First-principles data

Formula	Space group	System	Theory	Cell volume per atom [Å³/atom]	measured
Cd₂Be₄Se₃Te₃	P3m1	+0.8% biaxial strain in the (0001) plane	DFT-HSE06	23.7	-
SrAu₂In₂	P4/nmm	-	HSE12s	25.3	SrAu2In2 (Pnma): volume 24.10 Å³/atom (273 K, diffraction)
BaCaSeTe	R3m	-	DFT-HSE06	34.3	-
Ga₅Al₃Se₇S	P3m1	-	PET-OMat-S+D3(BJ) (machine-learned potential)	24.1	-
Co₂B₃	P6₃/mmc	-	DFT (LDA)	7.7	-
FeCoNi₄	C2/m	-	MACE-MPA-0 (machine-learned potential)	11.1	-
Cd2Sn2S3Se	R-3m	-	DFT-r2SCAN	23.1	-
GeSi7	R-3m	+1.6% biaxial strain in the (0001) plane	DFT-r2SCAN	22.1	-
TaNb₆WC₄	P3m1	+0.5% biaxial strain in the (0001) plane	DFT-r2SCAN	14.0	-
Tl₃AsS₃	R3m	-0.8% biaxial strain in the (0001) plane	LAK	30.0	unstrained Tl3AsS3 (R3m): volume 26.41 Å³/atom (diffraction)
Zn₇HgSe₇Te	P3m1	+1% uniaxial strain along [0001]	Stillinger-Weber (force field)	24.3	-
L12 Fe₃Pt	Pm3̄m	-	PET-OMat-S (machine-learned potential)	13.1	volume 12.97 Å³/atom (diffraction)